At the PET-MAD-S 1.6 (machine-learned potential) level, spinel magnesium scandium sulfide (+3% uniaxial strain along [001]) shows a cell volume per atom of 22 Å³ per atom. When unstrained MgSc2S4 (Fd-3m) is measured, the volume is 21.43 Å³/atom (diffraction).
At the PET-OMAD-S (machine-learned potential) level, MoAl5 (R-3c, rhombohedral) shows a cell volume per atom of 15 Å³ per atom. When it is measured, the volume is 15.47 Å³/atom (diffraction).
According to PET-OMat-S (machine-learned potential), Sr3Hf2S7 (I4/mmm, tetragonal) has a cell volume per atom of 25 Å³ per atom.
According to WC, Hf3Ta5N8 (Amm2, orthorhombic) has a cell volume per atom of 11 Å³ per atom.
According to DFT-PBEsol, MnFeCo3Ni3 (Amm2, orthorhombic) has a cell volume per atom of 11 Å³ per atom.
According to PET-OMat-S (machine-learned potential), Pb3SnS4 (Cmmm, orthorhombic) (at 6 GPa) has a cell volume per atom of 24 Å³ per atom.
According to DFT-PBEsol, BaMgAu (P4/nmm, tetragonal) has a cell volume per atom of 29 Å³ per atom.
According to DFT-PBEsol, Ba6Re2N6O (R-3, rhombohedral) has a cell volume per atom of 21 Å³ per atom.